Simulation summary

crystal & symmetry & method & result & measured \\
\hline
crednerite CuMnO₂ & - & r2SCAN+U, quasi-harmonic to first order & average linear thermal expansion coefficient at 300 K (r2SCAN+U) 7.4 ×10⁻⁶ K⁻¹; average linear CTE (300–1000 K, r2SCAN+U) 8.6 ×10⁻⁶ K⁻¹; mode-averaged Gruneisen parameter ⟨γ⟩ at T = 300 K calculated with r²SCAN+U 0.86; (∂p/∂T)_V (300 K, r2SCAN+U) 2.38 MPa/K & - \\
calcium nickel tungsten oxide Ca₂NiWO₆ & P2₁/c & r2SCAN+U, quasi-harmonic to first order & average linear thermal expansion coefficient at 300 K (r2SCAN+U) 9.2 ×10⁻⁶ K⁻¹; average linear CTE (300–1000 K, r2SCAN+U) 10.6 ×10⁻⁶ K⁻¹; mode-averaged Gruneisen parameter ⟨γ⟩ at T = 300 K calculated with r²SCAN+U 1.54; (∂p/∂T)_V (300 K, r2SCAN+U) 4.30 MPa/K & - \\
Cu7Mn11O24 & P1 & r2SCAN+U, quasi-harmonic to first order & average linear thermal expansion coefficient at 300 K (r2SCAN+U) 8.4 ×10⁻⁶ K⁻¹; average linear CTE (300–1000 K, r2SCAN+U) 10.0 ×10⁻⁶ K⁻¹; mode-averaged Gruneisen parameter ⟨γ⟩ at T = 300 K calculated with r²SCAN+U 1.28; (∂p/∂T)_V (300 K, r2SCAN+U) 3.92 MPa/K & - \\
beta-manganese(IV) oxide & - & r2SCAN+U, quasi-harmonic to first order & average linear thermal expansion coefficient at 300 K (r2SCAN+U) 4.7 ×10⁻⁶ K⁻¹; average linear CTE (300–1000 K, r2SCAN+U) 6.5 ×10⁻⁶ K⁻¹; mode-averaged Gruneisen parameter ⟨γ⟩ at T = 300 K calculated with r²SCAN+U 1.10; (∂p/∂T)_V (300 K, r2SCAN+U) 3.39 MPa/K & linear thermal expansion coefficient = 8.53 10⁻⁶/K (powder, 298 to 673 K, high-temperature in situ X-ray diffraction in air) \\
Ni₂IO₆ & Pnnm & r2SCAN+U, quasi-harmonic to first order & average linear thermal expansion coefficient at 300 K (r2SCAN+U) 9.8 ×10⁻⁶ K⁻¹; average linear CTE (300–1000 K, r2SCAN+U) 12.0 ×10⁻⁶ K⁻¹; mode-averaged Gruneisen parameter ⟨γ⟩ at T = 300 K calculated with r²SCAN+U 1.06; (∂p/∂T)_V (300 K, r2SCAN+U) 3.06 MPa/K & - \\
barium nickel tantalate (Ba₃NiTa₂O₉) & P-3m1 & r2SCAN+U, quasi-harmonic to first order & average linear thermal expansion coefficient at 300 K (r2SCAN+U) 9.2 ×10⁻⁶ K⁻¹; average linear CTE (300–1000 K, r2SCAN+U) 10.26 ×10⁻⁶ K⁻¹; mode-averaged Gruneisen parameter ⟨γ⟩ at T = 300 K calculated with r²SCAN+U 1.68; (∂p/∂T)_V (300 K, r2SCAN+U) 4.14 MPa/K & - \\
calcite-type FeBO3 & R-3c & r2SCAN+U, quasi-harmonic to first order & average linear thermal expansion coefficient at 300 K (r2SCAN+U) 6.3 ×10⁻⁶ K⁻¹; average linear CTE (300–1000 K, r2SCAN+U) 7.8 ×10⁻⁶ K⁻¹; mode-averaged Gruneisen parameter ⟨γ⟩ at T = 300 K calculated with r²SCAN+U 1.21; (∂p/∂T)_V (300 K, r2SCAN+U) 3.46 MPa/K; axial thermal expansivity αa at 300 K using r2SCAN with a Hubbard U correction 3.2 ×10⁻⁶ K⁻¹; αb at 300 K from r2SCAN+U 3.2 ×10⁻⁶ K⁻¹ & linear thermal expansion coefficient = 8 10⁻⁶/K (powder, 295 to 903 K, high-temperature X-ray diffraction) \\
hafnium vanadium oxide HfVO₄ & P2/c & r2SCAN+U, quasi-harmonic to first order & average linear thermal expansion coefficient at 300 K (r2SCAN+U) 6.5 ×10⁻⁶ K⁻¹; average linear CTE (300–1000 K, r2SCAN+U) 7.8 ×10⁻⁶ K⁻¹; mode-averaged Gruneisen parameter ⟨γ⟩ at T = 300 K calculated with r²SCAN+U 1.55; (∂p/∂T)_V (300 K, r2SCAN+U) 4.58 MPa/K & - \\
β-nickelous oxalate & - & r2SCAN+U, quasi-harmonic to first order & average linear thermal expansion coefficient at 300 K (r2SCAN+U) 17.8 ×10⁻⁶ K⁻¹; mode-averaged Gruneisen parameter ⟨γ⟩ at T = 300 K calculated with r²SCAN+U 1.14; (∂p/∂T)_V (300 K, r2SCAN+U) 2.80 MPa/K & - \\
CaCu3O4 & Pm-3n & r2SCAN+U, quasi-harmonic to first order & average linear thermal expansion coefficient at 300 K (r2SCAN+U) 8.6 ×10⁻⁶ K⁻¹; average linear CTE (300–1000 K, r2SCAN+U) 10.2 ×10⁻⁶ K⁻¹; mode-averaged Gruneisen parameter ⟨γ⟩ at T = 300 K calculated with r²SCAN+U 1.34; (∂p/∂T)_V (300 K, r2SCAN+U) 4.15 MPa/K & - \\
strontium iron oxide Sr₁₀Fe₁₀O₂₉ & Pmmm & r2SCAN+U, quasi-harmonic to first order & average linear thermal expansion coefficient at 300 K (r2SCAN+U) 13.6 ×10⁻⁶ K⁻¹; average linear CTE (300–1000 K, r2SCAN+U) 15.3 ×10⁻⁶ K⁻¹; mode-averaged Gruneisen parameter ⟨γ⟩ at T = 300 K calculated with r²SCAN+U 2.01; (∂p/∂T)_V (300 K, r2SCAN+U) 5.96 MPa/K; axial thermal expansivity αa at 300 K using r2SCAN with a Hubbard U correction 13.7 ×10⁻⁶ K⁻¹; αb at 300 K from r2SCAN+U 14.7 ×10⁻⁶ K⁻¹ & - \\
magnesium nickel oxide Mg₃NiO₄ & Pm-3m & r2SCAN+U, quasi-harmonic to first order & average linear thermal expansion coefficient at 300 K (r2SCAN+U) 10.4 ×10⁻⁶ K⁻¹; average linear CTE (300–1000 K, r2SCAN+U) 12.5 ×10⁻⁶ K⁻¹; mode-averaged Gruneisen parameter ⟨γ⟩ at T = 300 K calculated with r²SCAN+U 1.58; (∂p/∂T)_V (300 K, r2SCAN+U) 5.33 MPa/K & - \\
ZnNi9O10 & P-1 & r2SCAN+U, quasi-harmonic to first order & average linear thermal expansion coefficient at 300 K (r2SCAN+U) 9.8 ×10⁻⁶ K⁻¹; average linear CTE (300–1000 K, r2SCAN+U) 11.4 ×10⁻⁶ K⁻¹; mode-averaged Gruneisen parameter ⟨γ⟩ at T = 300 K calculated with r²SCAN+U 1.65; (∂p/∂T)_V (300 K, r2SCAN+U) 6.01 MPa/K & - \\